monoclinic Zn2CrMnF10 [P21/c, monoclinic] by DFT-r2SCAN → magnetic moment 0.50 μB per atom
Hf4N3 [I4/mmm] by r2SCAN+D3(BJ) → density of states within about 0.2 eV of the Fermi level 0.416 states/eV per atom
tetragonal PbGeO2Te [I4mm, tetragonal] by r2SCAN+rVV10 (remark: doubtful: it relaxed to a cell whose proportions differ from the given one's by over 8%) → density of states within about 0.2 eV of the Fermi level 0.350 states/eV per atom
NbSSe [P63mc], at 1 GPa by DFT (LDA) → density of states within about 0.2 eV of the Fermi level 0.957 states/eV per atom
monoclinic MgZnV2F10 [C2, monoclinic] by DFT-r2SCAN → lattice constant a 8.503 Å, lattice constant b 6.109 Å, lattice constant c 7.436 Å, density 3.664 g/cm³, mean distance to the nearest neighbour 1.922 Å, β of the conventional cell 116.5 °
orthorhombic Fe2Co3Pd3 [Pmmm, orthorhombic] by DFT-PBE → density of states within about 0.2 eV of the Fermi level 0.876 states/eV per atom, spin polarisation near the Fermi level -66.22 %, largest spin moment on one atom 3.056 μB
orthorhombic ordered Mg0.6Zn0.4S [Immm, orthorhombic], -2% axial strain in the [010] direction by DFT-PBEsol → volume 16.6 Å³ per atom
rhombohedral PbBr2 [R-3m, rhombohedral], R-3m configuration 1 prior to optimization by HSE06@PBE → calculated band gap 3.29 eV; vs observed: PbBr2 (Pnma): optical gap = 3.97 eV (8 K, polarized reflectance)
monoclinic Fe3Co2Pd5 [C2/m, monoclinic], ε_biax = +0.8% in the (100) plane by DFT-PBE → longest distance from Co to its first shell of neighbours 2.717 Å, strain normal to the (100) plane -0.610 %
trigonal Rb3Cl2Br [P-3m1, trigonal] by PBE0@PBE → calculated smallest direct gap 6.542 eV
trigonal Ga3Al2InN3P3 [P31m, trigonal], ε_biax = -1.5% in the (11-20) plane by MS2 → energy relative to the unstrained cell 5.534 meV/atom, mean in-plane stress, positive in tension -3.671 GPa
trigonal YIn2N3 [P-3m1, trigonal] by r2SCAN+rVV10 (remark: doubtful) → hole mass (harmonic mean over directions) 0.662 m_e
hexagonal Sc2GaAlO6 [P-6m2, hexagonal], under 12 GPa pressure by GLLB-SC → electron effective mass 0.67 electron masses
zinc-blende GaAs [F-43m], -3% biaxial strain in the (001) plane by DFT (LDA) → hole mass (harmonic mean over directions) 0.088 m_e, energy relative to the unstrained cell 16.72 meV/atom, mean in-plane stress, positive in tension -4.104 GPa; vs observed: unstrained GaAs (zincblende, F-43m): hole mass = 0.47 m_e (300 K)
ScInYN3 [P-3m1], +1.5% biaxial strain in the (0001) plane by DFT-PBE → lattice constant a 3.397 Å, lattice constant c 16.07 Å, density 6.011 g/cm³, mean distance to the nearest neighbour 2.364 Å, shortest distance from In to its first shell of neighbours 2.381 Å, longest distance from In to its first shell of neighbours 2.382 Å
Bi2NClI2 [P-4m2] by r2SCAN+D4 → calculated band gap 0.00 eV